First-principles data

Zr2Ti2CN3 (R-3m) (+0.75% biaxial strain in the (0001) plane) was studied in MACE-MPA-0 (machine-learned potential), where its volume per atom equals 11.2 Å3/atom.
cubic LaAlO₃ (No. 221) (under uniaxial strain of +2% in the [110] direction) was studied in PET-OMAD-S (machine-learned potential), where its volume per atom equals 11.1 Å3/atom. Experimentally, unstrained LaAlO3 (Pm-3m) has a volume of 11.08 Å³/atom (diffraction).
Cd₂STe (No. 115) was studied in Stillinger-Weber (force field), where its volume per atom equals 29.1 Å3/atom.
In₂TeSe (No. 8) (Cm site ordering, fraction of unlike pairs = 56%) was studied in MACE-MPA-0+D3(BJ) (machine-learned potential), where its volume per atom equals 32.6 Å3/atom.